DFT results

Hf₂N₅NbZr₂ (I4/mmm), at p = 10 GPa by rSCAN => calculated band gap 0.00 eV
CrSBr (Pmmn) by hybrid DFT (HSE06) => largest on-site spin moment 3.102 Bohr magnetons; vs experiment: ordered moment 3.09 μB (orthorhombic FeOCl-type, for Cr, 1.8 K, neutron powder diffraction)
Li2ZrWO6 (R3), -0.5% biaxial strain in the (0001) plane by DFT (PBEsol) (remark: doubtful: the result may have an error that comes from the set-up or the analysis) => electron effective mass 1.25 m0
HfVS4, sheet by r²SCAN+rVV10 => net magnetization 0.17 μB/atom
Co₃S₂Sn₂ (R3̄m), biaxially strained by -3% in the (112̄0) plane by DFT (LDA) => density of states within about 0.2 eV of the Fermi energy 0.635 states/eV per atom, spin polarisation near the Fermi level 4.92 %, largest on-site spin moment 0.184 Bohr magnetons, strain energy E_s 21.13 meV per atom, mean in-plane stress σ_∥ (positive = tensile) -7.896 GPa; vs experiment: unstrained Co3S2Sn2 (rhombohedral shandite, R-3m): ordered moment 0.3 μB (for Co, earlier transport measurements as cited)
ZrTi2FeNi2 (P21/m), +2% biaxial strain in the (001) plane by DFT (LDA) => density of states within about 0.4 eV of the Fermi energy 0.809 states/eV per atom
CoFe₄Ni₅ (P4/mmm) by EAM (force field) => stiffness matrix element C44 105.6 GPa, Poisson's ratio (Voigt–Reuss–Hill average) 0.325, polycrystalline longitudinal elastic wave velocity v_l 5.139 km/s, S-wave velocity of the polycrystalline material 2.615 km/s, Debye temperature derived from elastic moduli 389.3 K
GeK₂MgO₄ (F4̄3m) by DFT (PBE) => E_form -1.89 eV per atom
Al₃Ga₃PSb₅ (P3m1) by PET-OMAD-S (machine-learned potential) (remark: without LO-TO splitting) => ω_max(Γ) 410 cm⁻¹
CoNi3Al4 (P4/mmm), -1.5% biaxial strain in the (001) plane by DFT (PBEsol) => lattice parameter a 3.978 Å, lattice parameter c 5.831 Å, crystallographic density D_x 6.171 g/cm3, average nearest-neighbor distance 2.463 Å, d_min(Co–first shell) 2.460 Å, longest Co–X distance (X = first-shell neighbor) 2.460 Å
Ba₃O₉Ti₂Zr (Cmmm), under biaxial strain of -2.4% in the (001) plane, other dimensions fixed by PET-OMat-S+D3(BJ) (machine-learned potential) => strain energy E_s 20.73 meV per atom, mean in-plane stress σ_∥ (positive = tensile) -10.96 GPa
AgPb₃ (I4/mmm), biaxially strained by +0.75% in the (100) plane by PET-OMat-S (machine-learned potential) => strain energy E_s -0.020 meV per atom, mean in-plane stress σ_∥ (positive = tensile) -0.004 GPa
Co₁₂La₆PdZn₄ (Im3̄m) by DFT (PBE) => largest on-site spin moment 1.020 Bohr magnetons
hexagonal close-packed Zn, at p = 4 GPa by DFT (PBEsol) => lattice parameter a 2.587 Å, lattice parameter c 4.695 Å, crystallographic density D_x 7.978 g/cm3, average nearest-neighbor distance 2.587 Å, d_min(Zn–first shell) 2.587 Å, longest Zn–X distance (X = first-shell neighbor) 2.783 Å; vs experiment: Zn (P63/mmc) at ambient pressure: density 7130 kg/m³ (293 K); Zn (hcp, P63/mmc) at ambient pressure: a = 2.66, c = 4.96 Å
Al₆GaP₇ (Cm), under biaxial strain of -3% in the (010) plane, other dimensions fixed by PBE0 => calculated band gap 2.60 eV
B2 RuTi (Pm3̄m) by PET-OMAD-S (machine-learned potential) => G_Hill 103.1 GPa, modulus of elasticity (Hill average) 265.0 GPa, stiffness matrix element C11 396.4 GPa, stiffness matrix element C12 110.9 GPa, stiffness matrix element C44 82.69 GPa, Poisson's ratio (Voigt–Reuss–Hill average) 0.286
ordered Mg₀.₅Zn₀.₅Se (Fd3̄m) by AM05 => orientationally averaged effective hole mass (harmonic average) 0.530 m0, energy relative to the R3̄m ordering -0.007 meV per atom
Cd₃O₁₄Pb₃Sb₂W (P321) by CHGNet 0.3.0 (machine-learned potential) => wavenumber of the lowest-lying optical phonon at the Brillouin zone centre (negative if imaginary) -50.96 cm⁻¹
GeSi3O8 (C2/m), +1.5% biaxial strain in the (100) plane by DFT (PBEsol) => calculated band gap 3.57 eV
ordered Hf₀.₂₅Zr₀.₇₅O₂ (Pmm2), biaxially strained by -0.8% in the (100) plane by PET-MAD-S 1.6+D3(BJ) (machine-learned potential) (remark: without LO-TO splitting) => ω_max(Γ) 707 cm⁻¹
MnLi (Pm-3m), on the lattice of MnV by DFT (PBEsol) (remark: without LO-TO splitting) => ω_max(Γ) 486 cm⁻¹
CsMnAsO4 (Pnma) by DFT (r2SCAN) => calculated E_CBM − E_VBM over the mesh k-points only (may exceed the true E_g, taken as 0 if below 0.1 eV) 2.11 eV
AsMnNa (P4/nmm), under biaxial strain of +2.4% in the (110) plane, other dimensions fixed by TASK => electron effective mass 1.62 m0
AuLiO₂ (C2/c) by DFT (LDA) => calculated band gap 1.19 eV